{"compound": "ilmenite-type LiNbO3", "system": "Sn-on-Li substitution (Sn_Li), substituted fraction x = 1/8", "method": "GGA-PBEsol", "net spin magnetisation per cell [μB]": 1, "maximum atom-resolved spin moment [μB]": 0.223}
{"compound": "paolovite (Pd2Sn)", "system": "Ti-on-Sn substitution (Ti_Sn), substituted fraction x = 1/8", "method": "r²SCAN", "electronic density of states near the Fermi level (within about 0.4 eV) [states/eV per atom]": 0.394}
{"compound": "CaFe2Ni3", "space_group": "P6/mmm", "system": "Hf-on-Ca substitution (Hf_Ca), substituted fraction x = 1/6", "method": "GGA-PBEsol", "electronic density of states near the Fermi level (within about 0.4 eV) [states/eV per atom]": 0.873, "near-EF spin polarization [%]": -57.86, "maximum atom-resolved spin moment [μB]": 2.661}
{"compound": "TlAsS2", "space_group": "P-1", "system": "nanosheet, layer number N = 1", "method": "r²SCAN+rVV10", "electron effective mass [m_e]": 1.55}
{"compound": "Y2Pd3ZnSi4", "space_group": "P-4m2", "system": "Cu-on-Pd substitution (Cu_Pd) (5-fold site), substituted fraction x = 1/12", "method": "N12-SX", "electronic density of states near the Fermi level (within about 0.4 eV) [states/eV per atom]": 0.256}
{"compound": "CaLa2Zn", "space_group": "P4/mmm", "system": "neutral vacancy on the Zn sublattice (V_Zn), 32 atoms per supercell, pure elements as reference", "method": "HSE", "remark": "doubtful: it includes the strain energy of another functional's geometry", "defect formation energy [eV]": 1.53}
{"compound": "CsRbAuP", "space_group": "Ama2", "method": "GGA-PBEsol", "formation enthalpy [eV/atom]": -0.45}
{"compound": "YAuSi", "space_group": "P6_3mc", "method": "HISS", "electronic density of states near the Fermi level (within about 0.4 eV) [states/eV per atom]": 0.316}
{"compound": "HfTi4C2N3", "space_group": "I4mm", "system": "(110) slab, 8.6 Å slab", "method": "r²SCAN+D3(BJ)-ATM", "vacuum work function [eV]": 3.02}
{"compound": "BeZn3Te4", "space_group": "P3m1", "method": "HSEsol", "theoretical largest spacing between adjacent energy levels near the Fermi level [eV]": 2.417, "theoretical HOMO-LUMO gap [eV]": 2.417}
{"compound": "PtAgCu5Al", "space_group": "R3m", "method": "EAM (force field)", "lowest ω_opt(Γ) (< 0 if imaginary) [cm-1]": 70.43}
{"compound": "CuAl2O4", "space_group": "Fddd", "system": "Ni substituting for Cu, 1 in 4", "method": "GGA-PBEsol", "electronic density of states near the Fermi level (within about 0.4 eV) [states/eV per atom]": 0.446, "near-EF spin polarization [%]": -74.66, "net spin magnetisation per cell [μB]": 5, "maximum atom-resolved spin moment [μB]": 1.697}
{"compound": "rhombohedral Ba2BiTaO6", "system": "Pb-on-Bi substitution (Pb_Bi), substituted fraction x = 1/4", "method": "r²SCAN", "energy of substitution [eV]": 0.85}
{"compound": "Zr5Ga3", "space_group": "P6_3/mcm", "system": "Al-on-Ga substitution (Al_Ga), 16.7% Al substitution", "method": "HSE12s", "electronic density of states near the Fermi level (within about 0.4 eV) [states/eV per atom]": 0.698}
{"compound": "BiRhBr6", "system": "nanosheet", "method": "vdW-DF2", "ionization potential (IP) [eV]": 6.71}
{"compound": "Ti3Pt2PdZn2Al", "space_group": "Amm2", "system": "(010) slab, 6.4 Å slab", "method": "MACE-MPA-0 (machine-learned potential)", "surface energy per unit area [J m⁻²]": 1.94}
{"compound": "Hg2Zn2S3Te", "space_group": "P3m1", "method": "HSE", "remark": "doubtful: it includes the strain energy of another functional's geometry", "formation enthalpy [eV/atom]": -0.48}
{"compound": "Te2Se", "space_group": "R3m", "system": "nanosheet, 2-layer slab", "method": "HSEsol", "theoretical VBM–CBM gap [eV]": 0.63}
{"compound": "ZrAgZnSn", "space_group": "Pmmm", "system": "neutral Zr vacancy, 32-atom cell", "method": "GGA-PBEsol", "electronic density of states near the Fermi level (within about 0.4 eV) [states/eV per atom]": 0.438}
{"compound": "RhSbO4", "space_group": "P2_1/c", "system": "(010) slab, 4.6 Å slab", "method": "r²SCAN+rVV10", "electron affinity (EA) [eV]": 6.35}
{"compound": "Rb4CuSi2O7", "space_group": "P-1", "system": "neutral vacancy on the O sublattice (V_O) (site 4 of 4), supercell size: 28 atoms", "method": "GGA-PBEsol", "remark": "doubtful: the moment doesn't fit the electron count, so bands are partly filled on this k-mesh", "theoretical largest spacing between adjacent energy levels near the Fermi level [eV]": 1.118, "theoretical HOMO-LUMO gap [eV]": 0.000}
{"compound": "Hf3ZrS7Te", "space_group": "Pm", "system": "neutral Zr-on-Hf antisite (Zr_Hf) (next to 4 S), 24 atoms per supercell, pure elements as reference", "method": "rVV10", "defect formation energy [eV]": -0.09}
{"compound": "Na2Li2PbSb2", "space_group": "R-3m", "system": "(10-11) surface, 8.4 Å film", "method": "HISS+SOC", "theoretical direct band gap [eV]": 0.832}
{"compound": "beta-AgAlO2", "method": "HSE12", "theoretical largest spacing between adjacent energy levels near the Fermi level [eV]": 2.874, "theoretical HOMO-LUMO gap [eV]": 2.874, "experiment": "band gap 2.95 eV (powder)"}